Benchmark for BaCrF6 (R-3m)

Lattice constant a
- calculated, r2SCAN: 7.354 Å
- experiment: 7.328 Å

Volume
- calculated, LDA: 12.88 Å³/atom
- calculated, HSE06: 14.19 Å³/atom
- calculated, r2SCAN: 13.86 Å³/atom
- calculated, PBEsol: 13.68 Å³/atom
- calculated, MACE-MPA-0 (machine-learned potential): 15.22 Å³/atom
- calculated, r²SCAN+rVV10: 13.58 Å³/atom
- calculated, PBE: 14.57 Å³/atom
- calculated, WC: 13.78 Å³/atom
- calculated, SOGGA11: 18.05 Å³/atom
- calculated, CHGNet 0.3.0 (machine-learned potential): 14.89 Å³/atom
- experiment: 13.83 Å³/atom (diffraction)

Lattice constant c
- calculated, r2SCAN: 7.103 Å
- experiment: 7.137 Å